* tetragonal ZrMoSi in I4/mmm, No. 139: DFT-LDA (remark: doubtful: it includes the strain energy of another functional's geometry) heat of formation -0.66 eV atom⁻¹
* α-TeVO4 in P21/c, +1% biaxial strain in the (100) plane: r²SCAN longest V bond length in the first coordination shell 2.090 Å, (100) out-of-plane strain -0.722 %
* Cu3Se2 in R32, +2.4% biaxial strain in the (0001) plane: PET-OMAD-S (machine-learned potential) atomic volume 16.4 Å^3/atom [measured: unstrained Cu3Se2 (P-421m): volume 17.54 Å³/atom (diffraction)]
* monoclinic La₄FeCuCo₂Ge₈ in Cm, No. 8, (001) in-plane biaxial strain of -1.5%: HSE N(E) within ~0.4 eV of EF 0.297 states/eV per atom, E(ε) − E(0) 4.755 meV/atom, mean in-plane stress (negative in compression) -2.730 GPa